DFT results

| Crystal | Space group | Case | Theory | Remark | Result | experimental value |
|---|---|---|---|---|---|---|
| Pd4B3 | C2/c, monoclinic | - | DFT (PBEsol) | - | mean distance from the Pd site to its 5 nearest neighbours 2.270 Å | - |
| MoIrSi | F-43m, cubic | - | PET-OMat-S (machine-learned potential) | - | bulk modulus 224 GPa | - |
| gallium monoarsenide (GaAs) | - | - | DFT-LDA | - | bulk modulus 75 GPa | bulk modulus = 74.66 GPa (298 K, isothermal) |
| GaAlNAs | P3m1, trigonal | +2% equibiaxial strain in (0001) | SevenNet-0 (machine-learned potential) | - | lowest optical phonon at the zone centre (negative if imaginary) 87.39 cm⁻¹ | - |
| MgMn6Sn6 | P6/mmm | spins alternating (10-11) planes | DFT (PBE) | - | density 7.488 g/cm³; mean distance to the nearest neighbour 2.775 Å | - |
| CrFeCoSi | F-43m, cubic | at a pressure of 5 GPa | DFT (PBEsol) | - | density of states within about 0.2 eV of the Fermi level 0.900 states/eV per atom; mean Fermi velocity 1.650 10⁵ m/s; spin polarisation near the Fermi level 18.64 %; largest spin moment on one atom 2.229 μB | - |
| Lu3Mn2O7 | I4/mmm, tetragonal | - | r2SCAN meta-GGA | - | net magnetic moment 0.74 μB per atom | - |
| TiMoH | Cm, monoclinic | -1.6% equibiaxial strain in (100) | MACE-MPA-0 (machine-learned potential) | - | volume 11.4 Å³ per atom | - |
| antifluorite potassium chlorostannate | - | - | r2SCAN meta-GGA | - | calculated smallest direct gap 2.982 eV | - |
| BaSnTe2 | R-3m, rhombohedral | - | WC | - | calculated band gap 1.19 eV | - |
| AsSbO4 | Pnna, orthorhombic | - | DFT (PBE) | - | density 5.475 g/cm³; mean distance to the nearest neighbour 1.915 Å; lattice constant a 5.468 Å; lattice constant b 11.83 Å; lattice constant c 4.889 Å; mean distance from the Sb site to its 2 nearest neighbours 1.967 Å | - |
| VSi3C4 | P3m1 | - | PET-OMAD-S (machine-learned potential) | - | formation energy -0.13 eV per atom | - |
| NiAs-type titanium(II) telluride | - | - | DFT-LDA | - | volume 20.2 Å³ per atom | volume = 20.34 Å³/atom (diffraction) |
| GaBNP | P3m1, trigonal | - | r2SCAN meta-GGA | - | volume 11.8 Å³ per atom | - |
| BaSrHfTiO6 | Pmmm, orthorhombic | -2% equibiaxial strain in (100) | PET-OMAD-S (machine-learned potential) | - | energy relative to the unstrained cell 12.85 meV/atom; mean in-plane stress, positive in tension -8.232 GPa | - |
| K2OsF5Br | I4mm, tetragonal | - | DFT (PBE) | - | density 3.893 g/cm³; mean distance to the nearest neighbour 2.224 Å; lattice constant a 6.476 Å; lattice constant c 9.017 Å | - |
| GaAl3P3As | R3m, rhombohedral | - | DFT (PBEsol) | - | volume 21.0 Å³ per atom | - |
| Zr2CSn MAX phase | - | biaxially strained by +1.5% in the (0001) plane, cell otherwise fixed | r2SCAN meta-GGA | - | density of states within about 0.2 eV of the Fermi level 0.371 states/eV per atom; energy relative to the unstrained cell 7.639 meV/atom; mean in-plane stress, positive in tension 4.499 GPa | - |
| In2Ga6Te3Se5 | P3m1, trigonal | at a pressure of 2 GPa | HSE06@PBE | - | calculated band gap 1.04 eV | - |
| cubic Ba2BiTaO6 | Fm-3m | - | PET-MAD-S 1.6+D3(BJ) (machine-learned potential) | - | volume 15.7 Å³ per atom | - |
| V3AlC2 | P63/mmc | - | DFT (PBEsol) | - | formation energy -0.60 eV per atom | - |
| ZrHfO4 | I-4m2, tetragonal | - | DFT (PBEsol) | - | static dielectric constant 14.1 | Hf0.5Zr0.5O2 (alloy, mixed orthorhombic/tetragonal): static permittivity = 36 (298 K, 10 nm ALD film, oxygen-rich (10 s ozone dose), 1 kHz, zero bias, small-signal capacitance) |
| vanadium(IV) sulfide (VS2) | - | atomically thin sheet | DFT (PBEsol) | - | net magnetic moment 0.26 μB per atom | - |
| cubic barium metatitanate | Pm-3m, cubic | - | DFT (PBE) | - | volume 13.0 Å³ per atom | volume = 12.87 Å³/atom (diffraction) |
| ZrMoPBr | Pmm2, orthorhombic | with the lattice vectors of ZrMoPI | DFT-LDA | - | density of states within about 0.2 eV of the Fermi level 0.378 states/eV per atom; mean Fermi velocity 3.987 10⁵ m/s | - |
| Mn4C2AsCl | P-6m2, hexagonal | - | DFT (PBEsol) | - | formation energy -0.13 eV per atom | - |
| Sn3Si7 | I-4m2, tetragonal | uniaxial [001] strain of +1.5% | r2SCAN meta-GGA | - | volume 24.1 Å³ per atom | - |
| ZnSnAsSb | R3m | +2% uniaxial strain along [1-100], other dimensions held | r2SCAN+SOC | doubtful | density of states within about 0.2 eV of the Fermi level 0.024 states/eV per atom | - |
| HfZrN2 | P4/mmm, tetragonal | biaxially strained by -3% in the (001) plane, cell otherwise fixed | r2SCAN meta-GGA | - | calculated band gap 0.00 eV | - |
| FeNiBi2 | Cmmm, orthorhombic | uniaxial [100] strain of +2.4% | DFT-LDA | - | density of states within about 0.4 eV of the Fermi level 0.921 states/eV per atom; spin polarisation near the Fermi level -34.56 %; largest spin moment on one atom 2.375 μB | - |
| SiGe | P-3m1, trigonal | +1.5% equibiaxial strain in (0001) | Tersoff (force field) | - | lowest optical phonon at the zone centre (negative if imaginary) 59.21 cm⁻¹ | - |
| HfTi3O8 | Cm, monoclinic | -1.2% equibiaxial strain in (010) | DFT (PBEsol) | doubtful | mean electron effective mass 2.69 electron masses | - |